| formula | symmetry | case | method | remark | result | experiment |
|---|---|---|---|---|---|---|
| Li3VTe4 | P-43m | - | PBEsol | - | mean electron effective mass 1.68 m_e | - |
| Th2N2Se | P-3m1 | +2% uniaxial strain along [1-100], other dimensions held | HISS+SOC | - | theoretical band gap 2.78 eV | - |
| PbTaNbO6 | Cm | - | PBEsol | - | mean electronic relative permittivity 5.038; long-wavelength refractive index (mean over directions) 2.244 | - |
| MgHgZn2S4 | P3m1 | - | HSE06 | - | theoretical band gap 2.03 eV | - |
| In2Ga4P3Bi3 | P3m1 | - | SCAN+rVV10 | - | density of states within about 0.4 eV of the Fermi level 0.139 states/eV per atom | - |
| SnSi4Ge2C | Pm | -1% biaxial strain in the (001) plane | PET-OMAD-S (machine-learned potential) | - | volume 19.0 Å³/atom | - |
| BiSbAlS4Cl | Cm | - | SevenNet-l3i5+D3(BJ) (machine-learned potential) | - | shear modulus (Hill average) 22.82 GPa; Young's modulus (Hill average) 57.39 GPa; Poisson's ratio (Hill average) 0.258; longitudinal speed of sound in a polycrystal 3.714 km/s; transverse speed of sound in a polycrystal 2.122 km/s; elastic Debye temperature 253.0 K | - |
| AuSn2Sb | R-3m | - | PET-OMat-S (machine-learned potential) | - | bulk modulus 56 GPa | - |
| SrNb2Ir2 | I4/mmm | - | HSE06 | without LO-TO splitting | highest zone-center phonon frequency 249 cm-1 | - |
| B6NP5 | P3m1 | - | PET-MAD-S 1.6 (machine-learned potential) | - | elastic constant C44 146.4 GPa; Poisson's ratio (Hill average) 0.194; Vickers hardness (empirical estimate) 21.30 GPa; longitudinal speed of sound in a polycrystal 11.13 km/s; transverse speed of sound in a polycrystal 6.857 km/s; elastic Debye temperature 1020 K | - |
| Ti2Ag | I4/mmm | -1.5% uniaxial strain along [001] | HSE06 | - | density of states within about 0.2 eV of the Fermi level 0.357 states/eV per atom; mean Fermi velocity 5.437 10⁵ m/s; energy relative to the unstrained cell 0.563 meV/atom; uniaxial stress, positive in tension -0.642 GPa | - |
| MgZnO2 | Cmmm | -0.5% biaxial strain in the (001) plane | PBEsol on HSE06 bands with spin–orbit coupling | - | electron mobility at 300 K (mean over directions) 274.7 cm²/(V s); electron mobility at 300 K (in the strained plane, on average) 263.9 cm²/(V s); electron mobility at 300 K (normal to the strained plane) 296.4 cm²/(V s) | - |
| chalcostibite copper antimony disulphide | - | +2.4% uniaxial strain along [100] | r2SCAN | without LO-TO splitting | highest zone-center phonon frequency 336 cm-1 | CuSbS2 (orthorhombic chalcostibite, Pnma): highest zone-centre phonon = 332 cm⁻¹ (film, Raman spectroscopy) |
| Cs2KH6N3 | Cm | - | PBEsol | - | formation energy -0.38 eV/atom | - |
| Cu2InScO4 | P2/m | - | vdW-DF-C09 | - | theoretical band gap 1.32 eV | - |
| InGaSb2 | P3m1 | - | PBEsol | - | bulk modulus 46 GPa | - |